Computed values

- Hg₃Cd₅S₇Se [P3m1]: PBEsol (remark: doubtful: the gap is so narrow that the bands may be crossed or inverted) theoretical direct band gap 0.056 eV
- Zn₃S₂Te [P6₃mc]: HSE06 theoretical direct band gap 1.306 eV
- Hf3ZrN4O2 [Amm2]: PBEsol theoretical direct band gap 2.064 eV
- AuAlO₂ [Pna2₁]: vdW-DF-C09 theoretical direct band gap 1.941 eV
- fergusonite yttrium niobate [C2/c]: DD-RSH-CAM theoretical direct band gap 6.583 eV; vs measured: band gap 4.1 eV (powder, absorption edge and luminescence excitation)
- Cd₂Pb₂SeTe₃ [Amm2]: LDA theoretical direct band gap 0.904 eV
- W₃S₂Se₄ [P3m1], uniaxially strained by +1% along [11-20]: HSE06+D3 theoretical direct band gap 1.187 eV, reciprocal of the direction-averaged inverse hole effective mass 0.801 mₑ, strain-induced change in total energy 0.841 meV/atom, uniaxial stress (+ tensile, − compressive) 2.081 GPa
- NaCl-type radium oxide: PBEsol theoretical direct band gap 1.683 eV
- Ga₆AlPSb₆ [Imm2], (001) plane strained biaxially by -3%, remaining dimensions unchanged: B3LYP+SOC theoretical direct band gap 1.338 eV
- TlScO₂ [Ima2]: v2-sregTM theoretical direct band gap 2.886 eV
- Li4Bi2Al2Se3S5 [P1], on the lattice of Li4Tl2Al2Se3S5: ωB97X theoretical direct band gap 6.581 eV
- ReO3-type scandium trifluoride: WC theoretical direct band gap 6.752 eV
- YCuP₂Te₆ [P-31c]: HSE06+D3(BJ) theoretical direct band gap 1.044 eV
- Cs₂CdPH [P2₁/m]: WC theoretical direct band gap 1.633 eV
- Ge4Se3Te [Pm], +0.8% uniaxial strain along [010]: DD-r2SCANH theoretical direct band gap 1.168 eV
- BaCaAsBr [R-3m]: r2SCAN theoretical direct band gap 2.445 eV
- Sn₂CdZnSe₄ [I-42m]: r2SCAN theoretical direct band gap 0.580 eV
- LaYbH2O4 [Pm]: HSE06 (remark: 4f levels left out) theoretical direct band gap 5.534 eV, optical transition energy (median) 11.80 eV
- BaPdO₃ [P6₃mc], cell parameters taken from CaPdO₃: HSE06 theoretical direct band gap 3.658 eV
- Ca2GeTe4 [P21/m]: HSE06 theoretical direct band gap 0.643 eV
- Sn₃Zn₂CdS₃Se₃ [Cm]: optB88-vdW theoretical direct band gap 1.107 eV
- OCl₂ [I4₁/amd], 2 GPa: rVV10 theoretical direct band gap 1.239 eV
- H2TeAsF5 [P21]: HSE06+D3(BJ) (remark: doubtful: the cells may differ in a second way, such as a distortion that only some of them made, so their differences needn't come from the stated change) theoretical direct band gap 4.203 eV
- Zr₃TiO₈ [P-43m]: LDA+U theoretical direct band gap 3.612 eV
- C₇H₅P [Pc]: HSE06+D3 theoretical direct band gap 4.170 eV
- SnAt₂ [R-3m]: HSE06 theoretical direct band gap 1.536 eV
- Os₂Sb₂TeS [P-1]: HSEsol theoretical direct band gap 1.477 eV
- Ca₂TiO₃F₂ [P4/nmm], cell parameters taken from Sr₂TiO₃F₂: HSE06 theoretical direct band gap 4.575 eV, reciprocal of the direction-averaged inverse hole effective mass 1.398 mₑ
- C3Se8 [P-1]: LDA theoretical direct band gap 1.206 eV
- Cs4MgCdSn2 [C2/m]: PBEsol theoretical direct band gap 0.234 eV
- CaPbCl₄ [C2/m]: rSCAN theoretical direct band gap 4.114 eV
- diindium tritelluride (In₂Te₃) [F-43m]: r2SCAN+rVV10 (remark: doubtful: the gap is so narrow that the bands may be crossed or inverted) theoretical direct band gap 0.053 eV; vs measured: In2Te3 (sphalerite, high-temperature, F-43m): band gap 1.0 eV (298 K, approximate)